Computed values

HSE06 predicts that Na2(N3)(OCN) in R3m has a computed band gap of 5.1 eV. PET-OMAD predicts that TaRuSb in F-43m has a rise of pressure for each kelvin at fixed volume and 300 K by a learned potential of 3.96 MPa/K. HSE06 gives ilmenite-type NiMnO<sub>3</sub> a computed band gap of 3.3 eV. In the lab, NiMnO3 (rhombohedral, R-3) shows a band gap of 2.2 eV (nanostructure, UV-visible absorption). r2SCAN gives Ge<sub>2</sub>SeS in Pmc2<sub>1</sub> a density of 4.54 g/cm³, an energy above competing phases of 46 meV/atom and a cohesive energy of 3.53 eV/atom. r2SCAN gives LiPd2Cu in P4/mmm a phonon-limited resistivity at 300 K of 4 μΩ cm. r2SCAN+rVV10 gives KAuO<sub>2</sub> in Pmmm a lowest optical vibration at Γ of 100 cm⁻¹ and a highest vibration at Γ, with the longitudinal shift of 684 cm⁻¹. r2SCAN, of the electrons alone, at long wavelengths predicts that TiRbF5 in P4/m, tetragonal has a refractive index of 1.467 and a birefringence of 0.009. r2SCAN gives TiCo3 in I4/mmm a density of 7.88 g/cm³, an energy above competing phases of 75 meV/atom, a cohesive energy of 4.85 eV/atom and a states at Fermi level of 0.82 per eV per atom. r2SCAN+rVV10 gives Cd<sub>2</sub>ZnTeO<sub>6</sub> in P-1 a computed least direct gap of 1.54 eV. r2SCAN+rVV10 predicts that Cs2Ca2Zn2Te7 in C2/m has a volume of 35 Å³/atom. r2SCAN gives RbGaSe<sub>2</sub> in C2/m a computed band gap of 2.6 eV. anisotropic Eliashberg theory in PBEsol predicts that HfPd<sub>5</sub> in P-62m has a superconducting temperature by anisotropic Eliashberg theory of 0.0 K. r2SCAN predicts that ZrIrGe in Pnma has an energy of formation of -1.0 eV/atom. r2SCAN predicts that CaPO<sub>3</sub> in C2/m has an electronic permittivity of 2.90, a lowest optical vibration at Γ of 96 cm⁻¹ and a highest vibration at Γ, with the longitudinal shift of 1173 cm⁻¹. r2SCAN predicts that polar corundum FeGaO<sub>3</sub> has a density of 5.85 g/cm³, an energy above competing phases of 41 meV/atom and a cohesive energy of 5.05 eV/atom. In the lab, FeGaO3 (orthorhombic, Pna21) shows a density of 5.53 g/cm³ (single crystal, X-ray density, Ga(2-x)Fe(x)O3 with x near 1, X-ray diffraction). r2SCAN gives CsBaF<sub>3</sub> in R3c a density of 4.37 g/cm³, an energy above competing phases of 60 meV/atom and a cohesive energy of 4.66 eV/atom. r2SCAN gives orthorhombic MgSnN<sub>2</sub> a computed band gap of 1.6 eV. In the lab, MgSnN2 (alloy, Fm-3m) shows a band gap of 2.3 eV. r2SCAN predicts that Pb<sub>2</sub>ZnTeO<sub>6</sub> in Fm-3m has a net moment of 0.0 μB/atom. anisotropic Eliashberg theory in PBEsol predicts that LiSn<sub>2</sub>Sb<sub>2</sub> in R-3m has a superconducting temperature by anisotropic Eliashberg theory of 1.9 K. r2SCAN gives LiBF<sub>4</sub> in I4<sub>1</sub>/amd a density of 2.72 g/cm³, an energy above competing phases of 36 meV/atom and a cohesive energy of 5.02 eV/atom. When LiBF4 (P3121) is measured, the density is 1.967 g/cm³. r2SCAN gives Li<sub>4</sub>Y<sub>3</sub>Si<sub>4</sub> in Immm a width of the hyperbolic range of photon energy of 0.00 eV, a chroma C* of 3, a lightness L* of 74, a redness a* of 3, a yellowness b* of 1 and a least plasma energy over polarisations of 2.09 eV. r2SCAN predicts that Li<sub>2</sub>PdPt in R-3m has a phonon-limited resistivity at 300 K along the best direction in r2SCAN of 3.14 μΩ cm, a ratio of the highest to the lowest resistivity by direction in r2SCAN of 4.11, a phonon-limited resistivity at 77 K by Ziman's formula of 0.69 μΩ cm, a rise of the phonon-limited resistivity with temperature at 300 K in r2SCAN of 0.36 % per K, a Drude lifetime of the electrons at 300 K in r2SCAN of 28.1 fs and a plasma energy in r2SCAN of 6.44 eV. r2SCAN gives LaAlSn in P3m1 an energy of formation of -0.7 eV/atom. r2SCAN predicts that Li2In3 in R-3m has a density of 5.39 g/cm³, an energy above competing phases of 104 meV/atom, a cohesive energy of 2.29 eV/atom and a states at Fermi level of 0.29 per eV per atom. r2SCAN predicts that Zr<sub>3</sub>Sn in P6<sub>3</sub>/mmc has a density of 7.30 g/cm³, an energy above competing phases of 37 meV/atom, a cohesive energy of 5.47 eV/atom and a states at Fermi level of 0.80 per eV per atom. PBEsol with the coupling to phonons gives Li<sub>2</sub>IrGe in F-43m a Sommerfeld coefficient γ of 4.60 mJ/(mol K²). r2SCAN gives LuAuO<sub>2</sub> in R-3m an electronic permittivity by r2SCAN of 5.45. r2SCAN gives OsSbSe in P21/c a hole mass in the heaviest direction of 1.93 mₑ, a holes' distance to the next band at their edge of 0.34 eV, an electrons' least distance to the next band, among the states near their edge of 0.20 eV, a holes' least distance to the next band, among the states near their edge of 0.00 eV and a greatest mass of either carrier in any direction of 3.44 mₑ. r2SCAN gives Tl3CuSn2Se3S3 in P63 a density of 6.88 g/cm³ and a cohesive energy of 3.18 eV/atom. r2SCAN, for the best-conducting or the mean polarisation gives LiIn<sub>2</sub>Sb in P4/mmm an energy of the lowest plasmon for the best-conducting or the mean polarisation of 12.22 eV. r2SCAN gives LuMn<sub>2</sub>Si<sub>2</sub> in I4/mmm a density of 7.45 g/cm³, an energy above competing phases of -49 meV/atom, a cohesive energy of 4.64 eV/atom and a states at Fermi level of 0.37 per eV per atom. HSE06 gives tetragonal barium tin tetrafluoride a net moment of 0.0 μB/atom.